GaB3N2As2 in P3m1 by DFT-LDA -> formation enthalpy 0.34 eV atom⁻¹
GeSnO3 in Pm-3m by DFT-LDA -> atomic volume 12.7 Å³/atom
ordered Sn0.25Si0.75 in Pmma by DFT (PBE) -> first-shell Si bond distance (max.) 2.575 angstrom
ordered In0.5Al0.5N in I-42d, biaxially strained by +2.4% in the (001) plane by WC -> calculated direct gap E_g,dir 1.259 eV [experiment: In0.5Al0.5N (alloy, wurtzite, P63mc): optical gap 2.56 eV (film, sputtered on sapphire, degenerate n-type 10^20-10^21 cm-3, Burstein-Moss shifted)]
Sn3TiS4Se4 in C2/m by SevenNet-l3i5 (machine-learned potential) -> bulk elastic modulus 32 GPa
ordered Hg0.5Zn0.5S in P3m1, uniaxial [11-20] strain of +2% by DFT (PBE) -> atomic volume 23.6 Å³/atom
WSi3C4 in P3m1 by PET-MAD-S 1.6 (machine-learned potential) (remark: doubtful: the cell is unstable against strain in DFT) -> isotropic shear modulus μ (Hill approximation) 134.3 GPa, VRH-averaged elastic modulus E 335.5 GPa, C11 421.8 GPa, C12 125.7 GPa, C13 105.3 GPa, C33 495.2 GPa
C5SiN8 in R-3m by MACE-MPA-0+D3(BJ) (machine-learned potential) -> atomic volume 6.6 Å³/atom
In3GaO6 in R3, -2.4% biaxial strain in the (0001) plane by DFT (PBEsol) -> lattice parameter a 5.251 angstrom, c-axis length 14.54 angstrom, mass density 7.319 g/cm³, average distance from each atom to its closest neighbor 2.026 angstrom, shortest O nearest-neighbour distance 1.951 angstrom, first-shell O bond distance (max.) 2.250 angstrom
ordered Zn0.5Hg0.5Se0.75Te0.25 in Pm by DFT (PBEsol) -> formation enthalpy -0.34 eV atom⁻¹
Al6Cu2Rh in C2/m by r2SCAN meta-GGA -> atomic volume 16.2 Å³/atom
ordered In1.5Al0.5O3 in R3, (11-20) in-plane biaxial strain of +1.5%, no out-of-plane cell relaxation by DFT (PBEsol) -> E_strained − E_unstrained 5.556 meV/atom, mean in-plane normal stress in the tension-positive convention 5.446 GPa
ZnN4H8Br2 in C2/m by GLLB-SC (remark: doubtful) -> hole effective mass m_h* harmonically averaged over directions 1.321 m_e
Ta4OSe7 in P3m1 by DFT-LDA -> calculated electronic band gap 0.00 eV
SnZrHfO6 in P3m1 by SevenNet-0 (machine-learned potential) -> isotropic shear modulus μ (Hill approximation) 85.43 GPa, VRH-averaged elastic modulus E 225.8 GPa, C11 338.1 GPa, C12 136.3 GPa, C13 181.3 GPa, C33 235.9 GPa
Ga2AlAs2Bi in I-4m2 by PBE+D3 -> atomic volume 26.2 Å³/atom
ordered Ge0.5Si0.5O2 in Cmmm by DFT (PBEsol) -> isotropic shear modulus μ (Hill approximation) 167.0 GPa, VRH-averaged elastic modulus E 413.3 GPa, Poisson's ratio from the Hill-averaged bulk and shear moduli 0.238, polycrystalline P-wave velocity 9.580 km s⁻¹, shear sound speed (polycrystalline) 5.620 km s⁻¹
FeCo5Pd2 in P3m1 by r2SCAN meta-GGA (remark: doubtful: it includes the strain energy of another functional's geometry) -> formation enthalpy 0.09 eV atom⁻¹
Ba2ZrTiO6 in P4mm by GW (G0W0 from PBEsol) -> calculated direct gap E_g,dir 4.060 eV
CsVMo2O8 in P-3m1, at 2 GPa by DFT (PBEsol) -> lattice parameter a 5.635 angstrom, c-axis length 7.535 angstrom, mass density 4.037 g/cm³, average distance from each atom to its closest neighbor 1.885 angstrom, shortest Cs nearest-neighbour distance 3.070 angstrom, first-shell Cs bond distance (max.) 3.271 angstrom [experiment: CsVMo2O8 (P-3m1) at ambient pressure: a = 5.662, c = 7.976 Å (diffraction)]
Hf2ZrSnSe8, sheet, -1% biaxial strain in its plane by PET-OMat-S (machine-learned potential) -> E_strained − E_unstrained 1.948 meV/atom, mean normal membrane stress (tension positive) -0.759 N/m
La2PbSnO6 in R-3 by DFT-LDA -> Θ_D (elastic) 314.9 K
GeZr2O6 in C222 by DFT-LDA -> effective mass of electrons 0.68 m_e
ordered Cd0.75Zn0.25Se0.25Te0.75 in R3m, P = 0.5 GPa by HSE06 hybrid DFT -> calculated direct gap E_g,dir 1.254 eV
cubic perovskite caesium calcium fluoride in Pm-3m by PET-MAD-S 1.6 (machine-learned potential) -> atomic volume 18.4 Å³/atom
Ti3YN4 in Pm-3m by rSCAN -> near-Fermi-level density of states (DOS, window half-width ≈ 0.2 eV) 0.430 states/eV per atom
V3MoSe8 in C2/m, biaxially strained by -2.4% in the (001) plane by r2SCAN meta-GGA -> near-Fermi-level density of states (DOS, window half-width ≈ 0.4 eV) 0.412 states/eV per atom, DOS spin polarization near E_F -0.30 %, maximum local spin moment 1.511 μ_B
magnesium metavanadate in C2/m, uniaxial [100] strain of +1.6% by DFT (PBE) -> calculated electronic band gap 2.48 eV
TiMoS4 in P-3m1, (0001) in-plane biaxial strain of +3%, no out-of-plane cell relaxation by PBE+D3(BJ) -> average distance from each atom to its closest neighbor 2.437 angstrom, shortest S nearest-neighbour distance 2.430 angstrom, first-shell S bond distance (max.) 2.440 angstrom
SnCs2Br3I3 in R3m, (11-20) in-plane biaxial strain of +2%, no out-of-plane cell relaxation by r2SCAN meta-GGA (remark: doubtful) -> hole effective mass m_h* harmonically averaged over directions 0.881 m_e
alpha-MnTe in P63/mmc, +1.6% biaxial strain in the (0001) plane by HSE06 hybrid DFT -> magnetic moment per atom 0.00 μB/atom
spinel Ti2MgO4, P = 5 GPa by SCAN -> calculated electronic band gap 0.00 eV